r2SCAN+rVV10 run on CaPb2As2 in No. 166 finished: V/N = 28.4 Å3/atom
rev-vdW-DF2 run on Y2(CN2)3 in C2/m finished: V/N = 12.7 Å3/atom
r2SCAN+rVV10 run on Sc(SCN)S in No. 11 finished: V/N = 19.9 Å3/atom
r2SCAN meta-GGA run on HgIn in P4/mmm finished: V/N = 25.5 Å3/atom; vs measured: HgIn (R-3m): volume 24.25 Å³/atom (diffraction)
r2SCAN meta-GGA run on Li5CuSi2 in P-4m2 finished: V/N = 13.4 Å3/atom
r2SCAN meta-GGA run on Sr2RhTl7 in No. 99 finished: V/N = 29.9 Å3/atom
r2SCAN+rVV10 run on LiAgO2 in No. 62 finished: V/N = 11.2 Å3/atom
r2SCAN meta-GGA run on Ba4Bi2O in I4/mmm finished: V/N = 37.6 Å3/atom
r2SCAN+rVV10 run on Hf2CoIrBi2 in No. 122 finished: V/N = 20.6 Å3/atom
r2SCAN+rVV10 run on Hf2BBi in No. 187 finished: V/N = 19.6 Å3/atom
r2SCAN meta-GGA run on Ba2Ca7B18S36 in No. 147 finished: V/N = 21.5 Å3/atom
r2SCAN meta-GGA run on Zr3Cu4Zn in No. 123, ISPIN = 1 finished: V/N = 16.0 Å3/atom